{"compound": "GaAl2BAs4", "space_group": "Imm2", "method": "PBEsol", "volume [Å³/atom]": 20.4}
{"compound": "RbInI4O12", "space_group": "C2, No. 5", "method": "PBEsol", "volume [Å³/atom]": 17.1}
{"compound": "B2 iron monoaluminide", "measured": "volume 12.32 Å³/atom (diffraction)", "method": "r2SCAN", "volume [Å³/atom]": 11.6}
{"compound": "Ta3NbFe4Co4Ga4", "space_group": "P-43m", "system": "at 4 GPa", "method": "PBEsol", "volume [Å³/atom]": 12.4}
{"compound": "Ni6In2BiSb", "space_group": "P-6m2, No. 187", "method": "PBEsol", "volume [Å³/atom]": 15.6}
{"compound": "Hg2PoTe", "space_group": "P4/mmm, No. 123", "method": "r²SCAN+SOC", "volume [Å³/atom]": 29.7}
{"compound": "ordered Cd0.75Hg0.25S", "space_group": "Amm2, No. 38", "system": "(010) biaxial strain, ε = +0.75%", "method": "Stillinger-Weber (force field)", "volume [Å³/atom]": 27.6}
{"compound": "1T-PdSe2", "space_group": "P-3m1", "system": "-1% uniaxial strain along [1-100]", "measured": "unstrained PdSe2 (Pbca): volume 21.20 Å³/atom (diffraction)", "method": "WC", "volume [Å³/atom]": 19.7}
{"compound": "Rh3Ni3Ru2Al8", "space_group": "P4/mmm, No. 123", "system": "P4/mmm ordering, 50% unlike pairs", "method": "PBEsol", "volume [Å³/atom]": 12.7}
{"compound": "CS2 (carbon disulphide)", "space_group": "Cmce, No. 64", "system": "under 1.5 GPa pressure", "method": "HSE06+D3", "volume [Å³/atom]": 23.8}
{"compound": "β-lead monoxide", "space_group": "Pbcm, No. 57", "system": "-1% axial strain in the [010] direction", "measured": "unstrained PbO (Pbcm): volume 19.22 Å³/atom (diffraction)", "method": "r²SCAN+rVV10", "volume [Å³/atom]": 19.1}
{"compound": "Cs2TlPO4", "space_group": "Imm2", "method": "r2SCAN", "volume [Å³/atom]": 21.4}
{"compound": "ordered GaP0.4As0.6", "space_group": "I-4m2, No. 119", "method": "GFN1-xTB (tight binding)", "volume [Å³/atom]": 23.4}
{"compound": "Sr2Ca2AsBiO", "space_group": "I4mm", "method": "PBEsol+D3(BJ)", "volume [Å³/atom]": 25.0}
{"compound": "ZrPd2PtSi4", "space_group": "Pm, No. 6", "method": "r2SCAN", "volume [Å³/atom]": 15.8}
{"compound": "Nb2TiVO8", "space_group": "Cmmm, No. 65", "method": "PBEsol", "volume [Å³/atom]": 10.9}
{"compound": "Zr6N", "space_group": "P-31m, No. 162", "method": "PBEsol", "volume [Å³/atom]": 19.9}
{"compound": "Sn2Cd6S7Se", "space_group": "P3m1, No. 156", "method": "PBEsol", "volume [Å³/atom]": 27.0}
{"compound": "Zr4Te3SeH4I4", "space_group": "R3m, No. 160", "method": "r²SCAN+rVV10", "volume [Å³/atom]": 22.6}
{"compound": "Al5P4Sb", "space_group": "R3m", "method": "HSE06", "volume [Å³/atom]": 22.1}
{"compound": "MgLa2SnO6", "space_group": "R-3, No. 148", "method": "PBEsol", "volume [Å³/atom]": 12.8}
{"compound": "Y6ScInN8", "space_group": "P2/m, No. 10", "method": "PET-OMAD-S (machine-learned potential)", "volume [Å³/atom]": 13.7}
{"compound": "SeOCl2", "space_group": "P21/m, No. 11", "method": "HSE06+D3", "remark": "doubtful: two programs disagree under rev-vdW-DF2", "volume [Å³/atom]": 27.2}
{"compound": "NiRuAl3", "space_group": "Cmmm", "method": "PBEsol", "volume [Å³/atom]": 13.1}
{"compound": "MnFe2Ge3", "space_group": "Cmmm, No. 65", "method": "HSE06", "remark": "doubtful", "volume [Å³/atom]": 16.2}
{"compound": "PbZnTe2", "space_group": "P4/mmm, No. 123", "method": "r2SCAN", "volume [Å³/atom]": 27.8}
{"compound": "Cr2PdTe6", "space_group": "P-31m, No. 162", "system": "under 4 GPa pressure", "method": "PET-OMat-S (machine-learned potential)", "volume [Å³/atom]": 23.8}
{"compound": "Mo2WN", "space_group": "P63/mmc", "method": "r2SCAN", "volume [Å³/atom]": 13.2}
{"compound": "SrCuGe3", "space_group": "I4mm, No. 107", "method": "PET-OMAD-S (machine-learned potential)", "volume [Å³/atom]": 19.5}
{"compound": "Pt3CoCu6Al2", "space_group": "Cm, No. 8", "method": "r2SCAN", "volume [Å³/atom]": 12.9}
{"compound": "BaSrTl2I6", "space_group": "R3, No. 146", "method": "mBEEF", "volume [Å³/atom]": 51.9}
{"compound": "InN", "space_group": "P42/mnm", "measured": "InN (P63mc): volume 15.39 Å³/atom (diffraction)", "method": "MACE-MPA-0 (machine-learned potential)", "volume [Å³/atom]": 16.9}